Simulation summary

| Crystal | Space group | System | Theory | Remark | Result | observed |
|---|---|---|---|---|---|---|
| STe₂Zn₃ | C222, No. 21 | under biaxial strain of -0.75% in the (001) plane | HSE06 | - | unit cell dimension a 4.212 Å; unit-cell edge length b 6.970 Å; c lattice constant 9.423 Å; calculated density 5.804 g/cc; average nearest-neighbour interatomic distance 2.550 Å; distance from sulfur to the closest atom in its first coordination shell 2.456 Å | - |
| C₁₀H₄F₂O₂S | Pnma, No. 62 | - | HSE06+D3 | - | unit cell dimension a 19.93 Å; unit-cell edge length b 11.51 Å; c lattice constant 3.791 Å; calculated density 1.727 g/cc; average nearest-neighbour interatomic distance 1.258 Å; distance from fluorine to the closest atom in its first coordination shell 1.349 Å | a = 19.837 Å (single crystal, 120 K, single-crystal X-ray diffraction, on the paper's own axes) |
| TlZr₅ | Cmmm, No. 65 | - | r2SCAN | - | unit cell dimension a 4.461 Å; unit-cell edge length b 13.93 Å; c lattice constant 4.416 Å; calculated density 7.995 g/cc; average nearest-neighbour interatomic distance 3.139 Å; distance from zirconium to the closest atom in its first coordination shell 3.139 Å | - |
| Ni2Fe2Co2Pd | Pm | Pm order with 46% unlike pairs | PBEsol | - | unit cell dimension a 4.362 Å; unit-cell edge length b 2.539 Å; c lattice constant 14.46 Å; calculated density 9.465 g/cc; average nearest-neighbour interatomic distance 2.474 Å; β angle of the conventional unit cell 96.41 degrees | - |
| CdMg₂Se₅Zn₂ | I4̄m2, No. 119 | - | HSE06 | - | unit cell dimension a 4.153 Å; c lattice constant 29.55 Å; calculated density 4.474 g/cc; average nearest-neighbour interatomic distance 2.533 Å; distance from magnesium to the closest atom in its first coordination shell 2.559 Å; maximum distance from Mg to its first-shell neighbors 2.566 Å | - |
| Ba2NiP2 | I4/mmm | at 3 GPa | r2SCAN | - | unit cell dimension a 4.524 Å; c lattice constant 14.41 Å; calculated density 4.450 g/cc; average nearest-neighbour interatomic distance 2.513 Å; distance from phosphorus to the closest atom in its first coordination shell 2.087 Å; maximum distance from P to its first-shell neighbors 2.087 Å | - |
| Ca₃InNi₈ | R3m, No. 160 | 5 GPa | r2SCAN | - | unit cell dimension a 4.910 Å; c lattice constant 24.19 Å; calculated density 6.950 g/cc; average nearest-neighbour interatomic distance 2.573 Å; distance from nickel to the closest atom in its first coordination shell 2.415 Å; maximum distance from Ni to its first-shell neighbors 2.495 Å | - |
| Mo₃NbSe₆Te₂ | P3m1, No. 156 | - | r2SCAN+D3(BJ) | - | unit cell dimension a 3.396 Å; c lattice constant 26.38 Å; calculated density 6.994 g/cc; average nearest-neighbour interatomic distance 2.579 Å; distance from niobium to the closest atom in its first coordination shell 2.561 Å; maximum distance from Nb to its first-shell neighbors 2.769 Å | - |
| FePtRhV | Pmmm, No. 47 | 12 GPa | PBEsol | doubtful | unit cell dimension a 3.636 Å; unit-cell edge length b 3.684 Å; c lattice constant 3.747 Å; calculated density 13.39 g/cc; average nearest-neighbour interatomic distance 2.588 Å; distance from vanadium to the closest atom in its first coordination shell 2.588 Å | - |
| Ag₃C₆CdKN₆ | P312, No. 149 | under biaxial strain of +1.5% in the (0001) plane | r2SCAN | - | unit cell dimension a 6.865 Å; c lattice constant 8.409 Å; calculated density 3.054 g/cc; average nearest-neighbour interatomic distance 1.489 Å; distance from nitrogen to the closest atom in its first coordination shell 1.165 Å; maximum distance from N to its first-shell neighbors 1.165 Å | - |
| Cu₂Ge₄La₃ | C2/m, No. 12 | - | r2SCAN | - | unit cell dimension a 11.36 Å; unit-cell edge length b 4.247 Å; c lattice constant 8.475 Å; calculated density 6.866 g/cc; average nearest-neighbour interatomic distance 2.647 Å; β angle of the conventional unit cell 99.24 degrees | - |
| Sb4Se3Te3 | R-3m | - | r2SCAN+D3(BJ) | - | unit cell dimension a 4.155 Å; c lattice constant 59.65 Å; calculated density 6.183 g/cc; average nearest-neighbour interatomic distance 2.929 Å | - |
| Pd5Ag2Cu2Sn3 | Imm2 | +1.2% uniaxial strain along [001] | r2SCAN | - | unit cell dimension a 3.980 Å; unit-cell edge length b 11.87 Å; c lattice constant 8.300 Å; calculated density 10.42 g/cc; average nearest-neighbour interatomic distance 2.724 Å; distance from silver to the closest atom in its first coordination shell 2.748 Å | - |
| Au₃Ca₂In₂Pd | P3m1, No. 156 | - | r2SCAN | - | unit cell dimension a 4.693 Å; c lattice constant 9.143 Å; calculated density 9.591 g/cc; average nearest-neighbour interatomic distance 2.871 Å | - |
| Ge₂H₄O₂SSe | Pc, No. 7 | 3 GPa | HSE06+D3 | - | unit cell dimension a 5.522 Å; unit-cell edge length b 5.951 Å; c lattice constant 8.361 Å; calculated density 3.733 g/cc; average nearest-neighbour interatomic distance 1.599 Å; distance from hydrogen to the closest atom in its first coordination shell 1.503 Å | - |
| BaCaCu₈P₄ | C2/m, No. 12 | under biaxial strain of -0.75% in the (100) plane | r2SCAN | - | unit cell dimension a 7.888 Å; unit-cell edge length b 7.933 Å; c lattice constant 7.490 Å; calculated density 5.934 g/cc; average nearest-neighbour interatomic distance 2.408 Å; distance from barium to the closest atom in its first coordination shell 3.248 Å | - |